DFT results

crystal	space group	system	theory	remark	result	experiment
monoclinic Sr₂₁B₆N₂₀	P2, no. 3	-	r²SCAN	-	total magnetic moment per atom 0.00 μB/atom	-
rhombohedral V₃N₂	R-3c, no. 167	neutral N vacancy, N-rich chemical potentials	r²SCAN	-	formation energy 2.56 eV	-
trigonal GaPHF	P-3m1, no. 164	(0001) surface plane	r²SCAN+rVV10	about 4.8 eV more on a face of like energy	ionisation potential from a semi-local functional 4.70 eV; EA (semi-local DFT) 2.43 eV	-
tetragonal Mn₃P	I-4, no. 82	-	r²SCAN	the magnetic order is undecided	total magnetic moment per atom 0.00 μB/atom	-
tetragonal PtS	-	-	r²SCANh	-	volume per atom 18.6 Å3/atom	volume = 18.36 Å³/atom (diffraction)
monoclinic Ca₂La₂NiO₇	C2, no. 5	-	r²SCAN	-	formation energy per atom -2.90 eV per atom	-
Ca4NiFeMo2O12	P-1	-	r²SCAN+U	-	volume per atom 11.5 Å3/atom	-
PbAu8O3(SeO3)7	P1	-	optB86b-vdW	-	volume per atom 15.3 Å3/atom	-
tetragonal PrRu₂Si₂	P4/nmm, no. 129	-	r²SCAN	-	formation energy per atom -0.77 eV per atom	-
cubic NbSe	P-43m, no. 215	-	r²SCAN	-	calculated density 7.45 g/cm3; formation energy with respect to competing phases 261 meV atom⁻¹; cohesion energy 5.12 eV per atom	-
monoclinic K₁₆Mo₇O₂₉	Pm, no. 6	-	r²SCAN	-	formation energy per atom -2.19 eV per atom	-
tetragonal BaNiO₂	I-42d, no. 122	-	r²SCAN+U	-	maximum on-site magnetic moment 1.61 μ_B; Js 0.00 T; energy by which FM order is favored over the best competing order -13.4 meV per magnetic atom	-
Ba2FeS4	P-1	neutral S vacancy	r²SCAN+rVV10	-	change in net magnetic moment per vacancy 0.00 μ_B	-
hexagonal Hf₂W₃C₅	P6₃/mmc, no. 194	-	r²SCAN	-	modulus of rigidity 241 GPa; modulus of elasticity in tension 581 GPa	-
K2Zn13Se14	P-4m2	-	r²SCAN+rVV10	-	incompressibility 58 GPa	-
rhombohedral Y₂Zr₃Ta₂C₆	R-3m, no. 166	-	r²SCAN	-	total magnetic moment per atom 0.00 μB/atom	-
rhombohedral KB₄N₄	R-3m, no. 166	-	r²SCAN+rVV10	-	total magnetic moment per atom 0.00 μB/atom	-
LiF	Fm-3m	-	TDDFT on the F centre (PBE0, in an embedded cluster)	-	mean F-band absorption energy E_abs from time-dependent DFT 5.49 eV; position of the lowest-energy component of the F-center band from time-dependent DFT 5.49 eV; TD-DFT splitting of the F-centre absorption band 0.00 eV	-
rhombohedral Sr₃Sb₂O₆	R-3, no. 148	-	r²SCAN	-	volume per atom 17.5 Å3/atom	-
monoclinic Sr₃₉LaCu₁₅CdO₆₄	C2, no. 5	-	r²SCAN+U	-	calculated density 5.48 g/cm3; formation energy with respect to competing phases 48 meV atom⁻¹	-
triclinic Sr₁₆W₈O₃₉S	P1, no. 1	-	r²SCAN	-	volume per atom 14.4 Å3/atom	-
In3Al11O18	R32	-	r²SCAN+rVV10	-	formation energy per atom -2.97 eV per atom	-
monoclinic Ba₅(BO₃)₃Br	P2₁, no. 4	-	r²SCAN+rVV10	-	volume per atom 17.5 Å3/atom	-
Li2Al2GeTe6	I-42d	-	r²SCAN+rVV10	-	formation energy per atom -0.23 eV per atom	-